Simulation summary

r2SCAN run on CrZrSi4C6 [#25], uniaxial [001] strain of -1% finished: theoretical band gap = 0.00 eV
PBEsol+D3 run on AgBaAsO4 [#112], in the unit cell of BaAgPO4 finished: theoretical minimum direct band gap = 1.995 eV
PBEsol run on In2Ru [#123] finished: K0 = 118 GPa
HSE06+D3(BJ) run on InGeS3 [#162] finished: volume = 21.4 Å3/atom
r2SCAN run on CdZnK6H10 [#121], (001) in-plane biaxial strain of -1% finished: strain along the (001) plane normal = 0.665 %
HSE06 run on V2Ti2C3N [#166] finished: K0 = 319 GPa
LDA run on Pt5Mn3 [#123] (remark: not the ground state) finished: net magnetization = 1.50 μB/atom
r2SCAN run on Li2GeTe3 [#44] finished: formation energy per atom = -0.61 eV per atom
HSE06+D3 run on C2H6Zn [P21/c], at 8 GPa finished: a = 3.438 Å, unit-cell parameter b = 6.260 Å, c lattice constant = 6.543 Å, density ρ = 2.549 g/cm^3, average nearest-neighbor distance = 1.179 Å, d_min(Zn–first shell) = 1.922 Å [expt.: C2H6Zn (P21/c): a = 7.457 Å (single crystal, 150 K, single-crystal X-ray diffraction, on the paper's own axes)]
r2SCAN run on MoRe2B4 [Immm] finished: formation energy per atom = -0.19 eV per atom
r2SCAN run on Pd2Y2O5 [#84], in the unit cell of Y2Co2O5 finished: K0 = 233 GPa
HSE06 run on PbZn3S4 [R3m], on the lattice of PbZn3Se4 finished: theoretical band gap = 1.44 eV
PET-OMat-S (machine-learned potential) run on La5BaS8 [#82] finished: formation energy per atom = -2.17 eV per atom
EV93 run on C16H8N2 [P-1], at 3 GPa finished: directionally averaged hole effective mass (harmonic mean) = 2.267 mₑ
PBEsol run on InPd2Li [#225], in the unit cell of ZrPd2In finished: average nearest-neighbor distance = 2.829 Å, avg. NN distance at the Li site (8 neighbors) = 2.829 Å
MACE-MPA-0 (machine-learned potential) run on Al2AgLiSe4 [#82] finished: lowest optical phonon frequency at Γ (imaginary shown as negative) = 42.85 cm^-1
HSE06+D3(BJ) run on Pt3TiS8 [#164] (remark: doubtful: it includes the strain energy of another functional's geometry) finished: formation energy per atom = -0.76 eV per atom
PBEsol run on NbInF5 [#74] finished: a = 7.950 Å, unit-cell parameter b = 8.016 Å, density ρ = 3.876 g/cm^3, average nearest-neighbor distance = 2.054 Å
TASK run on YLiCs2I6 [#225], uniaxial [110] strain of -1% (remark: doubtful) finished: directionally averaged hole effective mass (harmonic mean) = 1.037 mₑ
MACE-MPA-0 (machine-learned potential) run on Cu2AgCo9 [#2], P-1-type order, 67% pairs of dissimilar atoms finished: K0 = 171 GPa
GLLB-SC run on F [#64] (remark: doubtful) finished: directionally averaged hole effective mass (harmonic mean) = 1.490 mₑ
rVV10 run on C10H8N2S2 [#14], under 0.5 GPa pressure finished: theoretical minimum direct band gap = 2.823 eV
PET-OMat-S (machine-learned potential) run on NiCo8Rh2 [#12] finished: shear modulus (VRH average) = 84.60 GPa, Hill-averaged Young's modulus = 215.0 GPa, Poisson's ratio (Voigt–Reuss–Hill average) = 0.271, aggregate compressional wave velocity VP = 5.295 km s⁻¹, transverse acoustic velocity vT in polycrystalline form = 2.968 km s⁻¹, Debye temperature ΘD from the average sound velocity = 434.8 K
vdW-DF-cx run on CrSe [P63/mmc] (remark: doubtful) finished: avg. Fermi velocity vF = 3.462 10⁵ m/s